First-principles data

- SnSi11 in C222, -1.5% (001) biaxial strain: PET-MAD-S 1.6 (machine-learned potential) ΔE vs. the undeformed cell 3.762 meV per atom, mean in-plane stress σ_∥ (positive = tensile) -2.506 GPa
- cubic BaF2: PET-OMat-S (machine-learned potential) cell volume per atom 20.7 Å³ per atom [experiment: volume = 19.86 Å³/atom (diffraction)]
- Cd6SeS2Te3 in P31m: SevenNet-0 (machine-learned potential) cell volume per atom 31.7 Å³ per atom
- HfTaN2 in P-6m2, at 8 GPa: rSCAN N(E) within ~0.2 eV of E_F 0.306 states/eV per atom, mean Fermi velocity ⟨v_F⟩ 5.099 10⁵ m/s
- TiGeSi2O8 in Immm, -2% (100) biaxial strain: rSCAN harmonic average of the effective mass of holes over crystal directions 1.360 m0, ΔE vs. the undeformed cell 10.86 meV per atom
- Sc3Ga3WO12 in R3, on the lattice of In3Ga3WO12: LDA (remark: doubtful) CBM effective mass 3.37 m0
- YF3 in Pm-3m: LDA CBM effective mass 0.65 m0
- GdLuO3 in P3m1: LDA (VWN) calculated band gap 3.07 eV
- Ni2Fe3 in C2/m, -1.5% uniaxial strain parallel to [001]: PBE N(E) within ~0.2 eV of E_F 1.064 states/eV per atom, degree of spin polarisation around E_F -56.96 %, maximum local spin moment 2.607 μB, ΔE vs. the undeformed cell 2.816 meV per atom, stress along the uniaxial loading direction (positive for tension) -5.027 GPa [experiment: unstrained Fe0.6Ni0.4 (alloy, Fm-3m): ordered moment = 2.44 μB (polycrystal, for Fe, 298 K, disordered, neutron scattering)]
- Mo3W3B2P2 in Amm2, +2% (001) biaxial strain: PBE cell volume per atom 13.4 Å³ per atom
- InC in P63mc: LAK cell volume per atom 17.7 Å³ per atom
- Cd2V2O7 in C2/m, -2.4% biaxial strain in the (001) plane: PBEsol cell volume per atom 13.8 Å³ per atom [experiment: unstrained Cd2V2O7 (P-1): volume = 12.79 Å³/atom (296 K, diffraction)]
- Ga3InS4 in P3m1: r²SCAN+D3(BJ) (remark: doubtful: it includes the strain energy of another functional's geometry) ΔH_f -0.79 eV atom⁻¹
- Ga2SeS in Pmn21: PBE ΔH_f -0.54 eV atom⁻¹
- ZrLaBr2, 2D sheet: PBEsol (remark: doubtful) workfunction 4.25 eV
- 6H-SiC, initially P63mc: PET-OMAD-S (machine-learned potential) cell volume per atom 10.3 Å³ per atom [experiment: volume = 10.36 Å³/atom (6-layer polytype, diffraction)]